First-principles data

Crystal; Symmetry; Functional; Cell volume per atom [Å³ per atom]; observed
RuPtBi6; Pmn2_1; r2SCAN; 28.3; -
KBa3Cu8S8; C2/m; r2SCAN; 19.1; -
PtCd; P4/mmm; r2SCAN; 17.0; -
TiRhAl5; P4/mmm; r2SCAN; 15.9; -
Be9Zn3As4Te6; C222; r2SCAN; 20.0; -
ordered PdSb1.75P0.25; R3; r2SCAN; 22.3; -
Nb5Tc4Ir; P4/mmm; r2SCAN; 16.1; -
Mn3AlI7; R-3; r2SCAN+U+rVV10; 37.3; -
Se8S; C2; r2SCAN+rVV10; 26.7; -
TaNb2Sn; P4/nmm; r2SCAN+rVV10; 18.9; -
cadmium silicon diphosphide; I-42d; r2SCAN+rVV10; 21.0; -
AlB2-type yttrium diboride; -; r2SCAN+rVV10; 12.1; volume = 11.98 Å³/atom (diffraction)
Ir2ZnAl2; P-3m1; r2SCAN; 15.5; -
K2TiGeO5; P4/nmm; r2SCAN; 14.9; -
Ca6Cu5AgBiP5; P-62m; r2SCAN; 19.9; -
Y3ScO6; Ia-3; HSE06; 14.1; -
Cu2CdSnTe2S2; Fmm2; r2SCAN+rVV10; 25.1; -
CaSe; P63/mmc; r2SCAN; 26.3; -
Cd3AsI3; Cmc2_1; r2SCAN+rVV10; 36.8; -
CaCdHfS4; P4_122; r2SCAN; 24.0; -
Ni2In2O7; Imma; r2SCAN; 10.0; -
Li2Co3O6; P-3m1; r2SCAN+U+rVV10; 8.4; -
Hf2MoC3; C2/m; r2SCAN; 11.6; -
Ba3CrN3; P63/m; r2SCAN; 23.5; -